Crystal	Space group	System	experiment	Theory	Remark	Bulk modulus K [GPa]
AlCd2O4	Fd-3m	-	-	PET-OMat-S (machine-learned potential)	-	130
TiSiO4	Cmmm	-	-	PBEsol+U	-	257
ordered In1.5Al1.5N2P	P3m1	-	-	PET-OMAD-S (machine-learned potential)	-	115
CrTiSr2O6	P4/mmm	-	-	PET-OMat-S (machine-learned potential)	-	157
Zn4MgCaAs4	P2/m	-	-	PET-MAD-S 1.6+D3(BJ) (machine-learned potential)	-	66
ordered InTe0.25Se0.625S0.125	P3m1	-	-	PET-MAD-S 1.6+D3(BJ) (machine-learned potential)	-	28
HfTa5C3Si3	Cm	-	-	SevenNet-0 (machine-learned potential)	-	197
GaBNSb	P-6m2	fixed AlBNSb cell	-	PBE+D3(BJ)	-	83
Ni	Fm-3m	-	bulk modulus = 186 GPa	PBE+rVV10L	-	206
alpha-magnesium chloride	R-3m	-	-	LDA	-	29
Hg4Mg3S2Se5	R3m	-	-	PET-OMAD-S (machine-learned potential)	-	50
VTi	R-3m	-	-	MEAM (force field)	-	109
cubic lithium bismuthide	-	-	-	r²SCAN	-	30
cubic barium titanate	Pm-3m	relaxed from Pmmm	bulk modulus = 200 GPa (cubic perovskite)	PBE	-	163
GePbCSn	Pmm2	-	-	SevenNet-0 (machine-learned potential)	doubtful: it relaxed to a cell whose proportions differ from the given one's by over 8%	56
Al2InAs3	P3m1	fixed InAl2Sb3 cell	-	r²SCAN	-	17